First-principles data

Compound, Space group, System, measured, Method, Volume [Å³ per atom]
TiNb2N3, C2/m, (001) plane strained biaxially by +0.5%, -, SevenNet-l3i5 (machine-learned potential), 10.6
ordered Ba0.5Sr0.5ZrO3, Pmm2, -, -, MACE-MPA-0 (machine-learned potential), 15.1
W2MoSi6, C222, -, -, PET-MAD-S 1.6 (machine-learned potential), 13.3
Ge, P43212, -, volume = 20.45 Å³/atom (diffraction), PBE, 21.6